First-principles data

1. ScZrCoZn in P4mm, sheared by +1.5% between the [001] and [100] axes: mBEEF density of states within about 0.2 eV of the Fermi energy 0.699 states/eV per atom, average v_F 2.909 10⁵ m/s, near-E_F spin polarization -0.67 %, largest local magnetic moment (spin contribution) 1.511 μB
2. MgO in Fm-3m, +2.4% biaxial strain in the (110) plane: BEEF-vdW cell volume per atom 10.1 Å3/atom [measured: unstrained MgO (Fm-3m): volume = 9.35 Å³/atom (300 K, diffraction)]
3. LaSF in P4/nmm: PET-MAD-S 1.6 (machine-learned potential) cell volume per atom 19.1 Å3/atom [measured: volume = 19.09 Å³/atom (diffraction)]
4. AuSI in P-1: r2SCAN+D3(BJ) lattice parameter a 5.489 Å, lattice parameter b 5.988 Å, unit-cell edge length c 5.840 Å, density 6.927 g cm⁻³, average nearest-neighbour interatomic distance 2.380 Å, mean nearest-neighbor distance d_NN(I) 2.653 Å
5. Cu₄AlSn in F-43m: SCAN (remark: doubtful: it includes the strain energy of another functional's geometry) formation enthalpy -0.04 eV/atom
6. TiMoReS₆ in Cm, pressure: 1.5 GPa: HISS calculated bandgap 0.00 eV
7. Pb₃Sn₃SeS₅ in Cm, +1.5% biaxial strain parallel to (100): GGA-PBEsol strain energy 2.525 meV atom⁻¹, mean in-plane stress (negative in compression) 1.007 GPa
8. Ti₂AlC in R-3m: PBEsol+DMFT largest long-lived d-shell local moment in the paramagnetic state 0.039 μB, maximum instantaneous local moment of a d shell 1.551 μB, mass enhancement factor 1.099
9. ordered ZrSi₀.₇₅Ge₀.₂₅Te₀.₅Se₀.₅ in Fmm2: HSE cell volume per atom 20.4 Å3/atom
10. Pd₆Ge₂Si in P-6: HSE formation enthalpy -0.77 eV/atom
11. chalcopyrite ZnSnAs₂ in I-42d: PET-OMAD-S (machine-learned potential) formation enthalpy -0.15 eV/atom [measured: formation enthalpy = -58.6 kJ/mol]
12. hexagonal MnCoGe, +2.4% biaxial strain parallel to (10-10): DFT-LDA magnetization M 1.09 Bohr magnetons per atom [measured: unstrained MnCoGe (Ni2In type, P63/mmc): saturation moment per atom = 0.9 μB]
13. Ag₃Al₅ in P-6m2: EAM (force field) (remark: without LO-TO splitting) highest phonon wavenumber at q = 0 (without LO–TO splitting) 267 cm-1
14. TaVNi₂Al₂ in P-4m2: r²SCAN (remark: without LO-TO splitting) highest phonon wavenumber at q = 0 (without LO–TO splitting) 372 cm-1
15. HfMnAu₄ in P4/mmm, pressure: 4 GPa: GGA-PBEsol density of states within about 0.2 eV of the Fermi energy 0.430 states/eV per atom, near-E_F spin polarization 15.93 %, largest local magnetic moment (spin contribution) 3.947 μB
16. Ga₄BAs₃Sb₂ in Cm: PET-OMat-S (machine-learned potential) lowest zone-center optical phonon frequency (negative if imaginary) 56.09 cm-1
17. SrCaLa2Pt in P4/mmm: MACE-MPA-0 (machine-learned potential) bulk modulus B 32 GPa
18. Ru₄Ni₃PdP₄ in P-43m: LAK (remark: doubtful: it includes the strain energy of another functional's geometry) formation enthalpy -0.52 eV/atom
19. ordered Cd₀.₇₅Zn₀.₂₅Se₀.₂₅Te₀.₇₅ in R3m: r2SCAN0 calculated minimum vertical band gap 2.229 eV
20. ordered TaMoSe₂.₅Te₁.₅ in P3m1: rVV10 formation enthalpy -0.45 eV/atom
21. Hf₄W in I4/m: HSE formation enthalpy 0.12 eV/atom
22. MgPt2In in P4/mmm: PET-OMat-S (machine-learned potential) formation enthalpy -0.67 eV/atom
23. ZnTlAlSeTe₃ in P1: GGA-PBEsol lowest zone-center optical phonon frequency (negative if imaginary) 47.43 cm-1
24. Mg₂Zn₃HgO₆ in C2: sX-LDA (remark: doubtful: it includes the strain energy of another functional's geometry) enthalpy of mixing ΔH_mix from the C2/m end members Mg₅HgO₆ and Zn₅HgO₆ -0.268 meV atom⁻¹